MACE-MPA-0 (machine-learned potential) gives v_S⁰ (next to 3 V) in NbVS4 [P-6m2, hexagonal] (vs. pure elements, 24 atoms/cell) (remark: doubtful: it includes the strain energy of another functional's geometry) a defect formation enthalpy ΔHf of 1.4 eV. GGA-PBE gives V_Si⁰ (site 3 of 5) in Pt5PdGeSi5 [P4mm, tetragonal] (vs. pure elements, 48 atoms/cell) (remark: doubtful: it includes the strain energy of another functional's geometry) a defect formation enthalpy ΔHf of 0.5 eV. PW91 gives Hf_Ge⁰ in ordered Hf0.5Ti0.5GeO4 [Immm, orthorhombic] (vs. pure elements, 36 atoms/cell) (remark: doubtful: it includes the strain energy of another functional's geometry) a defect formation enthalpy ΔHf of -5.1 eV. GGA-PBE predicts that V_Ge⁰ (site 1 of 2) in Ge3N4 [P31c, trigonal] (28-atom supercell, Ge-rich conditions) (remark: doubtful: it includes the strain energy of another functional's geometry) has a defect formation enthalpy ΔHf of 9.0 eV. r2SCAN+D4 gives H_i⁰ in ordered In0.75Ga0.25Se0.75S0.25 [P3m1, trigonal] (vs. pure elements, 32 atoms/cell) (remark: doubtful: it includes the strain energy of another functional's geometry) a defect formation enthalpy ΔHf of 1.4 eV. GGA-PBE gives a neutral Si vacancy (site 4 of 5) in Ge7Si5 [Cm] (36-atom cell, Ge-rich) a defect formation enthalpy ΔHf of 2.6 eV. SevenNet-0 (machine-learned potential) predicts that V_Ba⁰ in TiPbBa2O6 [Cm, monoclinic] (vs. pure elements, 30 atoms/cell) has a defect formation enthalpy ΔHf of 7.9 eV. GGA-PBEsol predicts that W_Mo⁰ (site 2 of 2) in ordered W0.2Mo0.8C [Amm2, orthorhombic] (vs. pure elements, 30 atoms/cell) has a defect formation enthalpy ΔHf of 0.0 eV. LDA predicts that V_Mo⁰ (site 1 of 2) in MoAs [P6_3/mmc, hexagonal] (32-atom supercell, Mo-rich conditions) (remark: doubtful: it includes the strain energy of another functional's geometry) has a defect formation enthalpy ΔHf of 1.6 eV. GGA-PBEsol predicts that As_In⁰ (site 3 of 3) in ordered In0.75Ga0.25As [P1, triclinic] (vs. pure elements, 32 atoms/cell) (remark: doubtful) has a defect formation enthalpy ΔHf of 1.5 eV. MACE-MPA-0 (machine-learned potential) gives V_Se⁰ (site 2 of 2) in ordered MoSTe0.5Se0.5 [P3m1, trigonal] (vs. pure elements, 36 atoms/cell) (remark: doubtful: it includes the strain energy of another functional's geometry) a defect formation enthalpy ΔHf of 2.3 eV. GGA-PBE predicts that a neutral O vacancy (4-fold site) in SnSiO4 [P-421m] (24-atom cell, from the pure elements) (remark: doubtful: it includes the strain energy of another functional's geometry) has a defect formation enthalpy ΔHf of 3.2 eV. PBE+D4 gives Cu_i⁰ in CaCu5-type Cu5La (36-atom supercell, La-rich conditions) (remark: doubtful: it includes the strain energy of another functional's geometry) a defect formation enthalpy ΔHf of 1.5 eV. Measurements on Pd (Fm-3m) find a vacancy formation energy of 1.85 eV (by positron annihilation). GGA-PBEsol gives V_Pd⁰ in fcc Pd (vs. pure elements, 27 atoms/cell) a defect formation enthalpy ΔHf of 1.5 eV. GGA-PBE predicts that a neutral Se vacancy in Zn3SSeTe [P3m1] (24-atom cell, from the pure elements) (remark: doubtful: it includes the strain energy of another functional's geometry) has a defect formation enthalpy ΔHf of 3.0 eV. LDA gives a neutral Ga-on-As antisite (next to 4 Ga) in Ga2AlPAs2 [P3m1] (24-atom cell, from the pure elements) (remark: doubtful: it includes the strain energy of another functional's geometry) a defect formation enthalpy ΔHf of 1.7 eV.